r2SCAN+rVV10 predicts that InLi$_3$O$_3$ (No. 1) has a cell volume per atom of 9.7 Å³ per atom. In experiments on InLi3O3 (P-3c1), the volume is 9.91 Å³/atom (diffraction).
r2SCAN+rVV10 predicts that BeCd$_2$MgTe$_4$ (No. 82) has a cell volume per atom of 30.8 Å³ per atom.
r2SCAN+rVV10 gives Ag$_2$SrSiSe$_4$ (No. 23) a cell volume per atom of 24.6 Å³ per atom.
DFT (r2SCAN) gives AgMg8Cd7Te16 (Pm) a cell volume per atom of 34.3 Å³ per atom.
DFT (r2SCAN) gives TaMg$_2$YO$_6$ (No. 7) a cell volume per atom of 11.2 Å³ per atom.
DFT (r2SCAN) gives Zr$_{33}$Pd$_8$N$_{30}$ (No. 139) a cell volume per atom of 12.8 Å³ per atom.
DFT (r2SCAN) predicts that MnMgSi (No. 129) has a cell volume per atom of 16.7 Å³ per atom.
r2SCAN+rVV10 predicts that LiYC3Te2 (P21/m) has a cell volume per atom of 20.4 Å³ per atom.
r2SCAN+rVV10 predicts that Sn$_2$Ti$_3$CsSb$_3$ (No. 191) has a cell volume per atom of 26.5 Å³ per atom.
DFT (r2SCAN) gives VLaO$_4$ (No. 64) a cell volume per atom of 15.1 Å³ per atom. In experiments on VLaO4 (P21/c), the volume is 13.90 Å³/atom (293 K, diffraction).
r2SCAN+rVV10 gives MoWO$_6$ (No. 14) a cell volume per atom of 12.8 Å³ per atom.
DFT (r2SCAN) predicts that Ta5V16S40 (Pm) has a cell volume per atom of 19.0 Å³ per atom.
DFT (r2SCAN) gives MoTi$_7$N$_8$ (No. 166) a cell volume per atom of 9.5 Å³ per atom.
DFT (r2SCAN) gives Ni$_6$BP$_2$ (No. 174) a cell volume per atom of 10.1 Å³ per atom.
hybrid DFT (HSE06) gives AlZnBO$_4$ (No. 62) a cell volume per atom of 8.8 Å³ per atom.
DFT (r2SCAN) predicts that W2AlB2 (Cmmm) has a cell volume per atom of 11.1 Å³ per atom.